DFT results

Formula  Symmetry  System  Method  Remark  Result  observed
KBiSeTe  R3m  -  mBEEF  -  atomic volume 34.0 A^3/atom  -
V2PdSi2  Immm, No. 71  on the lattice of Ti2PdSi2  GGA-PBEsol  without LO-TO splitting  highest optical phonon frequency at Γ 485 1/cm  -
Hg4SSe2Te  P-4m2, No. 115  -  PET-MAD-S 1.6 (machine-learned potential)  without LO-TO splitting  highest optical phonon frequency at Γ 215 1/cm  -
WMoN  P4/nmm  -  HSE  without LO-TO splitting  highest optical phonon frequency at Γ 622 1/cm  -
Rb2SeBr4  I4/mmm, No. 139  -  r²SCAN  -  atomic volume 38.5 A^3/atom  -
In3Ga2P2Sb3  C2, No. 5  -1.6% biaxial strain in the (010) plane  HISS  -  calculated direct gap Eg,dir 1.363 eV; energy difference ΔE with respect to the unstrained lattice 4.538 meV/atom; ⟨σ∥⟩ (tension positive) -1.655 GPa  -
delafossite AgInO2  -  -2.4% uniaxial strain along [1-100]  PET-OMat-S (machine-learned potential)  without LO-TO splitting  highest optical phonon frequency at Γ 566 1/cm  unstrained AgInO2 (3-layer polytype, R-3m): highest zone-centre phonon = 614 cm⁻¹ (powder, Raman)
Sc2In2Al3N7  R3m, No. 160  -  r²SCAN  -  atomic volume 10.4 A^3/atom  -
Na2CdGeSe3S  Cm, No. 8  -  LDA  -  electron effective mass 0.40 m_0  -
Cs2SiS3  C2/m  -1.5% uniaxial strain along [010]  SCAN+rVV10  -  calculated direct gap Eg,dir 3.404 eV  -
Sn3P4  P-43m  -  GGA-PBEsol  -  atomic volume 24.2 A^3/atom  -
Ag2Al2STe3  C2, No. 5  at 1.5 GPa  LDA  -  lowest zone-centre optic mode frequency (negative when imaginary) 24.20 1/cm  -
Sr4Au  P2/m  -  r²SCAN  -  lattice parameter along the a axis 7.196 Å; unit cell dimension b 4.506 Å; c lattice constant 7.501 Å; calculated density 3.738 g/cm3; avg. NN distance rNN 3.088 Å; mean nearest-neighbour (NN) distance of gold for a coordination number of 6 3.096 Å  -
ZrS3  P21/m, No. 11  +2% uniaxial strain along [100], other dimensions held  HSE06+D3  -  calculated direct gap Eg,dir 2.012 eV; energy difference ΔE with respect to the unstrained lattice 2.378 meV/atom; applied uniaxial stress (σ > 0 for tension) 1.889 GPa  unstrained ZrS3 (ZrSe3 type, P21/m): smallest direct gap = 2.57 eV (single crystal, E perpendicular to b, optical absorption)
NbWS3Te  P3m1  -  HSE06+D3(BJ)  without LO-TO splitting  highest optical phonon frequency at Γ 430 1/cm  -
In2ZrF6  C2/m, No. 12  -  r²SCAN  -  atomic volume 19.4 A^3/atom  -
Rb2CaZnF6  Fm-3m  -  PET-MAD-S 1.6 (machine-learned potential)  -  bulk elastic modulus 66 GPa  -
orthorhombic SiS2  Ibam  -1% uniaxial strain along [100]  rev-vdW-DF2  -  energy difference ΔE with respect to the unstrained lattice 0.068 meV/atom; applied uniaxial stress (σ > 0 for tension) -0.050 GPa  -
ScRhZn2Cd2  Imm2, No. 44  -  HSE  -  calculated bandgap energy 0.20 eV  -
Bi5SbO8S  P1, No. 1  -  r²SCAN  doubtful  electron effective mass 0.55 m_0  -
CaMg2Al6C6  P-31m  -  r²SCAN  -  electron effective mass 0.43 m_0  -
Ca5Bi2O2  P4/mmm  -  r²SCAN  -  electron effective mass 0.21 m_0  -
ScIr2Ga2  I4/mmm, No. 139  on the lattice of LaIr2Ga2  GGA-PBEsol  without LO-TO splitting  highest optical phonon frequency at Γ 242 1/cm  -
Al4SnO8  C2/m, No. 12  -  r²SCAN  -  mean nearest-neighbour (NN) distance of aluminum for a coordination number of 4 1.832 Å  -
In5N2PAs2  Cm, No. 8  -  HSE  -  calculated bandgap energy 0.00 eV  -
Pd2InF8  C2/m, No. 12  -  HSE  -  near-Fermi-level density of states (DOS, window half-width ≈ 0.4 eV) 0.111 states/eV per atom; VRH shear modulus G 20.49 GPa; polycrystalline Young's modulus (Hill) 52.59 GPa; Poisson's ratio (Voigt–Reuss–Hill average) 0.283; vL (polycrystal) 3.655 km/s; polycrystalline transverse sound velocity 2.010 km/s  -
MgCdO2  R-3m, No. 166  -  LDA  -  enthalpy of formation -2.10 eV/atom  -
In2Al3Sb5  R-3m, No. 166  -  r²SCAN  -  near-Fermi-level density of states (DOS, window half-width ≈ 0.2 eV) 0.578 states/eV per atom  -
CaZrO3  R-3, No. 148  -  r²SCAN+D3(BJ)  doubtful  hole effective mass mh* harmonically averaged over directions 2.491 m_0  -
Mg2Sn2GeO8  C2  -  GGA-PBEsol  -  bulk elastic modulus 131 GPa  -
hawleyite (CdS)  -  -  r²SCAN  -  lattice parameter along the a axis 5.883 Å; calculated density 4.712 g/cm3; avg. NN distance rNN 2.548 Å; shortest center-to-vertex distance in the Cd coordination polyhedron 2.548 Å; maximum first-shell bond length around cadmium 2.548 Å  a = 5.818 Å, density = 4.87 g/cm³ (zincblende, 300 K)
MgZrAuAg  F-43m, No. 216  -  r²SCAN  -  near-Fermi-level density of states (DOS, window half-width ≈ 0.2 eV) 0.429 states/eV per atom; average electron speed at the Fermi level 5.288 10⁵ m/s  -